Crystal	Symmetry	Case	Theory	Remark	Result	measured
36H-SiC	P3m1	-0.5% isotropic strain within the (0001) plane	PBEsol	-	computed smallest direct gap 2.833 eV	unstrained SiC (cubic, F-43m): smallest direct gap = 6.0 eV (300 K)
stannite Cu2ZnSiTe4	-	+3% equibiaxial strain in (110), other strain components zero	B3LYP	-	computed smallest direct gap 1.178 eV	unstrained Cu2ZnSiTe4 (stannite, I-42m): band gap = 1.47 eV (300 K, direct)
triclinic C6H8N10O10	P-1	+1% equibiaxial strain in (001), other strain components zero	r2SCAN+D3(BJ)	-	computed smallest direct gap 2.657 eV	-
Ga2SnTe	I-42d	-	PBE0	-	computed smallest direct gap 1.150 eV	-
TiSn3S7Se	R3m	+2% uniaxial strain along [0001], other dimensions held	evGW@r2SCAN	-	computed smallest direct gap 1.791 eV	-
orthorhombic Se	C2221	uniaxial strain ∥ [010]: -2%	QSGW	-	computed smallest direct gap 2.364 eV	unstrained Se (P3221): smallest direct gap = 1.95 eV (at an unstated temperature)
triclinic C26H26S2	P-1	pressurized to 3 GPa	DD-r2SCANH	-	computed smallest direct gap 3.628 eV	-
monoclinic Rb2SrSn2S4 (rubidium strontium tin sulfide)	C2/m	-1% isotropic strain within the (001) plane	r²SCAN	-	computed smallest direct gap 1.197 eV	-
beta-InSe	P63/mmc	+2.25% shear strain between [11-20] and [1-100]	GLLB-SC	-	computed smallest direct gap 1.164 eV	InSe (P63/mmc): band gap = 1.34 eV (as the energy of the lowest free exciton, at 17 K, by optical absorption, on a single crystal)
ScBiO3	Cc	-	r²SCAN	-	computed smallest direct gap 3.244 eV	-
monoclinic HfAl2F8 (hafnium aluminum fluoride)	C2/m	with the lattice vectors of HfGa2F8	MGGAC	-	computed smallest direct gap 3.173 eV	-
orthorhombic SnSeTe	I212121	-	GW (G0W0 from r2SCAN)	-	computed smallest direct gap 2.283 eV; optical transition energy (median) 5.244 eV	-
hexagonal InSeBr	P63mc	-	GW (G0W0 from LDA)	-	computed smallest direct gap 2.453 eV	-
C2H6Zn	P21/c	-	HSE12s	-	computed smallest direct gap 5.758 eV	-
triclinic C9H8BrNO	P-1	pressurized to 4 GPa	r2SCAN0	-	computed smallest direct gap 4.831 eV	-
monoclinic Ge4SeTe3	Cm	-3.6% isotropic strain within the (001) plane	HSE06	-	computed smallest direct gap 0.957 eV; E(ε) − E(0) 7.951 meV atom⁻¹; mean in-plane stress σ_∥ (positive = tensile) -0.642 GPa	-
CBr2Se4	Pna21	-	DD-r2SCANH	-	computed smallest direct gap 2.948 eV	-
rhombohedral Ag3AsSe3	R3c	+1.5% isotropic strain within the (0001) plane	HSE06@PBE	-	computed smallest direct gap 1.694 eV	-
rhombohedral V2Mn3CoGe2 (vanadium manganese cobalt germanide)	R3m	with the lattice vectors of V2Mn3CoSn2	HSE06	doubtful	computed smallest direct gap 1.371 eV	-
BiInOS2	P4/nmm	-	HSE06+D3(BJ)	-	computed smallest direct gap 2.360 eV	-
RbNbI5Cl	P1	-	M05-2X	-	computed smallest direct gap 3.824 eV	-
NaGaS2	I-42d	-	SCAN0	-	computed smallest direct gap 4.783 eV	-
beta-AgBiSe2	-	pressurized to 1.5 GPa	MN12-L	-	computed smallest direct gap 1.274 eV	-
tetragonal Rb5AgO2Te	P4/mmm	-	PBE0	-	computed smallest direct gap 3.131 eV	-